At the r2SCAN+rVV10 level, ordered Hf0.5Zr0.5S2 (P21/m) shows a calculated E_g of 1.01 eV. At the LDA level, a sheet of hafnium oxide (P-3m1) (2 layers) shows a calculated E_g of 4.70 eV. Experiment gives bulk HfO2 (phase not stated) a band gap of 5.5 eV (approximate). At the GW (G0W0 from PBE) level, ordered ZnSe0.5S0.5 (P-4m2) shows a calculated E_g of 2.62 eV. At the HSE06@PBE level, the (100) surface of Na5Cl3Br2 (C2/m) (9.1 Å film) shows a calculated E_g of 5.56 eV. At the PBE+D3 level, a (11-20)-oriented LiMgH3 surface (R3c) (5.0 Å film) shows a calculated E_g of 3.13 eV. At the PBEsol level, WTaC2 (P-6) shows a calculated E_g of 0.00 eV. According to HSE03, a (100)-oriented ordered Ge0.75Si0.25 surface (P-4m2) (13.9 Å film, hydrogen-capped) has a calculated E_g of 1.33 eV. According to HSE06@PBE, ordered GeSe0.75S0.25 (R3m) has a calculated E_g of 0.40 eV. As measured, GeSe0.75S0.25 (alloy, Pnma) has a band gap of 1.27 eV (nanostructure, diffuse reflectance). According to SCAN, a sheet of SnO (Pmn21) (3 layers) has a calculated E_g of 2.10 eV. As measured, SnO (P4/nmm) has an optical gap of 4.2 eV (nanostructure, 1 layer, electron energy-loss onset). According to HSE06@PBE, a sheet of alpha-germanium selenide (4 layers) has a calculated E_g of 1.26 eV. When GeSe (Pnma) is measured, the band gap is 1.26 eV (nanostructure, 4 layers, diffuse reflectance). According to vdW-DF-C09, Si2CGe (Pmn21) has a calculated E_g of 0.00 eV. At the HSE06 level, BeHgZn2Se2Te2 (Pmm2) shows a calculated E_g of 1.19 eV. At the LAK level, beta-NaFeO2-type magnesium silicon nitride shows a calculated E_g of 4.99 eV. In experiments on it, the band gap is 5.6 eV (wurtzite-type superstructure, orthorhombic, powder, X-ray absorption and emission spectroscopy). At the HSE06@PBE level, a (010)-oriented Al5InP3As3 surface (Cm) (17.9 Å film) shows a calculated E_g of 1.58 eV. According to LDA, ordered Ge0.5Si0.5O2 (Pmn21) has a calculated E_g of 3.23 eV. According to PBEsol, cubic perovskite calcium titanate has a calculated E_g of 1.86 eV. Measurements on CaTiO3 (orthorhombic perovskite, Pnma) find a band gap of 3.46 eV. At the PBEsol level, a (10-10)-oriented CaGa2 surface (P63/mmc) (15.3 Å film) shows a calculated E_g of 0.00 eV. At the PBEsol+D3(BJ) level, ordered P2Se0.5S2.5 (Cm) shows a calculated E_g of 0.00 eV. According to LDA, a sheet of ordered In0.5Ga0.5Se (P-3m1) (2 layers) has a calculated E_g of 1.08 eV. According to HSE06, InAlO3 (R3c) has a calculated E_g of 3.89 eV. At the r²SCAN level, a (100)-oriented Hf4PtCd surface (C2/m) (5.6 Å film) shows a calculated E_g of 0.00 eV. According to HSE06@PBE, InGaAl2As2Sb2 (Fmm2) has a calculated E_g of 0.68 eV. According to r²SCAN, a (010)-oriented NiCu5 surface (C2/m) (3.6 Å film) has a calculated E_g of 0.00 eV. At the r²SCAN level, a sheet of r-boron nitride (4 layers) shows a calculated E_g of 4.62 eV. As measured, BN (R3m) has an optical gap of 6.15 eV (film, 1 layer, 4 K, deep-UV reflectance contrast).